| formula | space group | case | functional | theoretical E_g [eV] | observed |
|---|---|---|---|---|---|
| MgZn2O3 | No. 156 | +1.2% uniaxial strain parallel to [11-20] | evGW0@r²SCAN | 3.4 | MgZn2O3 (alloy, P63mc): band gap 3.99 eV (film, optical transmission) |